Calculated properties

| crystal | symmetry | system | method | result | experiment |
|---|---|---|---|---|---|
| Ba$_{3}$In$_{2}$O$_{5}$F$_{2}$ | I4/mmm | - | HSE06 | magnetic moment 0.00 μB per atom | - |
| Rb$_{2}$GeS$_{3}$ | C2/m | (11$\bar{1}$) face | r²SCAN | ionization potential 4.71 eV | - |
| VMo$_{2}$O$_{6}$ | P4$_{2}$/mnm | - | r2SCAN+rVV10 | compression modulus 271 GPa | - |
| ilmenite-type KSbO$_{3}$ | - | - | rev-vdW-DF2 | volume per atom 15.6 Å3/atom | volume 15.11 Å³/atom (diffraction) |
| stannite-type Cu$_{2}$HgGeTe$_{4}$ | - | - | HSEsol | theoretical E$_{gap}$ 0.40 eV | - |
| GaS | R$\bar{3}$m | - | HSE06 with spin-orbit coupling where it matters, averaged at 300 K, over all directions | HSE06 mean hole effective mass m$_{h}$* 0.53 m₀ | - |
| Tm$_{3}$N$_{2}$S | P$\bar{3}$m1 | - | r²SCAN | volume per atom 15.6 Å3/atom | - |
| Mg$_{4}$Ti$_{3}$O$_{10}$ | Pbca | (100) face | r²SCAN | specific surface energy 1.19 J m-2 | - |